DFT results

Within DFT-HSE06, monoclinic barium hexafluorozirconate in P2₁/c is found to have a calculated minimum direct band gap of 8.80 eV.
monoclinic ZnAl₂Se₂S₂ in C2 was studied in DFT-HSE06, where its calculated minimum direct band gap equals 3.62 eV and its calculated SOC-corrected band gap equals 3.54 eV.
orthorhombic CaNb₂N₄ in Pnma was studied in DFT-HSE06, where its calculated minimum direct band gap equals 2.21 eV and its calculated SOC-corrected band gap equals 2.16 eV.
Within DFT-HSE06, orthorhombic SrHgSiSe₄ in Ama2 is found to have a calculated minimum direct band gap of 2.52 eV.
Zn5Se4S in I-4 was studied in DFT-HSE06, where its calculated minimum direct band gap equals 2.64 eV. As measured, ZnS0.2Se0.8 (P63mc) has a band gap of 2.84 eV (nanostructure, UV-vis absorption edge).
trigonal CaZn₄O₅ in P3m1 was studied in DFT-HSE06, where its calculated minimum direct band gap equals 1.99 eV.
Within r²SCANh, wurtsalt ZnZrN₂ is found to have a calculated minimum direct band gap of 3.85 eV, a calculated SOC-corrected band gap of 3.17 eV, a ρ of 6.27 g/cc and an energy relative to competing phases of -60 meV per atom.
hexagonal perovskite Ba₅Ta₄O₁₅ was studied in DFT-HSE06, where its calculated minimum direct band gap equals 4.67 eV, its calculated SOC-corrected band gap equals 4.54 eV, its ρ equals 7.96 g/cc and its energy relative to competing phases equals -22 meV per atom. In experiments on Ba5Ta4O15 (P-3m1), the band gap is 3.9 eV (layered perovskite type, powder).
Within DFT-HSE06, monoclinic Ga₂AlTe₃ in C2/m is found to have a calculated minimum direct band gap of 1.80 eV.
Sn3GeO5 in P21 was studied in HSEsol, where its calculated minimum direct band gap equals 2.52 eV, its calculated SOC-corrected band gap equals 2.15 eV, its ρ equals 5.89 g/cc and its energy relative to competing phases equals 104 meV per atom.
Within DFT-HSE06, orthorhombic K₂CuSb in Cmcm is found to have a calculated minimum direct band gap of 1.98 eV and a calculated SOC-corrected band gap of 1.75 eV.
LaMo2SbO9 in C2/c was studied in DFT-HSE06, where its calculated minimum direct band gap equals 4.37 eV.